Calculated properties

1. S (space group P21/c): HSE06+D3 atomic volume 28 Å³ per atom [lab value: S (Fddd): volume = 25.76 Å³/atom (298 K, diffraction)]
2. InYGa (space group #189): r²SCAN atomic volume 23 Å³ per atom
3. B2Al3N4P (space group I-4m2): rMS-RPBEl atomic volume 10 Å³ per atom
4. ZnSc2CSn (space group #123): BEEF-vdW atomic volume 18 Å³ per atom
5. Sr4Rh2Au2CN (space group #139): WC atomic volume 22 Å³ per atom
6. KGaTe2 (space group #122): PBEsol atomic volume 35 Å³ per atom
7. Ba2Rh2Zn (space group R-3m): PBEsol atomic volume 32 Å³ per atom
8. In3Al2P3Sb2 (space group #44): PBEsol atomic volume 27 Å³ per atom
9. NiAu3In (space group #107), at a pressure of 10 GPa: PBEsol atomic volume 16 Å³ per atom
10. ZnGaF5 (space group #71): PET-MAD-S 1.6+D3(BJ) (machine-learned potential) atomic volume 12 Å³ per atom
11. Pb5SnZnSe7 (space group #160), uniaxially strained by +1% along [0001]: PET-OMAD-S (machine-learned potential) atomic volume 27 Å³ per atom
12. Ba2Pd6GaAs (space group #166), uniaxially strained by -1% along [0001]: r²SCAN+rVV10 atomic volume 22 Å³ per atom
13. SrYAuS3 (space group Cmcm): PBEsol atomic volume 22 Å³ per atom
14. Sc2VNiO6 (space group #14): MACE-MPA-0 (machine-learned potential) atomic volume 11 Å³ per atom
15. Ni2PdAl (space group P4/mmm): PBEsol atomic volume 12 Å³ per atom
16. C20H16Br2 (space group P-1), at 3 GPa: HSE06+D3 atomic volume 9 Å³ per atom [lab value: C20H16Br2 (P-1) at ambient pressure: volume = 10.60 Å³/atom (133 K, diffraction)]